Ba$_3$ThSe$_7$ (Imm2) by MS2 -> V/N 31.6 Å³/atom
orthorhombic CaCl2 (Pnnm) by vdW-DF2 -> V/N 29.0 Å³/atom [measured: volume 28.09 Å³/atom (diffraction)]
zircon-type ZrSiO$_4$ by vdW-DF2 -> bulk modulus B$_0$ 194 GPa [measured: bulk modulus 223.9 GPa (zircon, 298 K, adiabatic)]
Zr$_2$Co (I4/mcm) by r2SCAN0 -> lattice parameter a 6.390 angstrom, c-axis length 5.839 angstrom [measured: a = 6.36, c = 5.514 Å (303 K, powder XRD)]
lithium yttrium fluoride (I4$_1$/a) by DFT-HSE06 -> bulk modulus B$_0$ 84 GPa [measured: bulk modulus 81 GPa]
strontium dihydroxide (Pnma) by DFT-r2SCAN -> lattice parameter a 9.836 angstrom, b-axis length 3.913 angstrom, c-axis length 6.039 angstrom
CdCl2-type NiCl2 (R-3m) by rev-vdW-DF2 -> V/N 19.5 Å³/atom [measured: volume 20.31 Å³/atom (diffraction)]
alpha-BIBO (C2) by RPBE (remark: it relaxed far from the starting structure) -> polycrystalline shear modulus G 23.3 GPa, E (polycrystalline average) 60.0 GPa, isotropic Poisson ratio ν 0.289, elastic constant C$_{11}$ 135 GPa, elastic constant C$_{12}$ 66.6 GPa, elastic constant C$_{13}$ 54.8 GPa
antimony selenide iodide (Pnma) by DFT-PBE -> lattice parameter a 9.155 angstrom, b-axis length 4.183 angstrom, c-axis length 11.275 angstrom [measured: a = 8.708, b = 4.131, c = 10.422 Å (on the paper's own axes)]
tetragonal strontium molybdate(VI) by r2SCAN0 -> lattice parameter a 5.389 angstrom, c-axis length 11.919 angstrom [measured: a = 5.371, c = 11.964 Å (tetragonal)]
barium manganese trioxide (P6$_3$mc) by DFT-r2SCAN -> calculated E$_{gap}$ 2.70 eV
1T-zirconium disulphide, cell and ions relaxed in r2SCAN+rVV10 by r2SCAN+rVV10 with independent particles and HSE06's gap -> optical permittivity ε$_{opt}$ 8.09 [measured: electronic permittivity 9.23 (in the basal plane, infrared reflectivity)]
SrCd$_2$Sb$_2$ (P-3m1) by RPBE -> heat of formation -0.53 eV/atom
rock-salt lanthanum mononitride (Fm-3m) by optB88-vdW -> heat of formation -1.53 eV/atom [measured: formation enthalpy -72 kcal/mol (298 K)]
CsYCdSe$_3$ (Cmcm) by r2SCAN0 -> lattice parameter a 4.272 angstrom, b-axis length 16.092 angstrom, c-axis length 11.156 angstrom [measured: a = 4.239, b = 15.819, c = 11.064 Å (153 K, diffraction, on the paper's own axes)]
NaVSi2O6 (C2/c) by PBE+D3 -> spin magnetic moment μ$_S$ on the vanadium atom 1.44 μB